We ran PBEsol on a 2D sheet of SrZrTe₆ (under an in-plane biaxial strain of +2.4%) and found that its calculated bandgap is 0.00 eV.
When TaNb₅CN₅ in No. 156 is calculated with PBEsol, the calculated bandgap is 0.00 eV.
We ran GLLB-SC on Tl3AsSe3 in R3m and found that its calculated bandgap is 1.05 eV. In experiments on it, the band gap is 1.3 eV.
When WMoS2Se2 in Cm (+1% biaxial strain in the (100) plane, other dimensions held) is calculated with PBE0@PBE, the calculated bandgap is 1.79 eV. Experimentally, WMoS2Se2 (alloy, P63/mmc) has an optical gap of 1.74 eV (nanostructure, UV-Vis absorbance).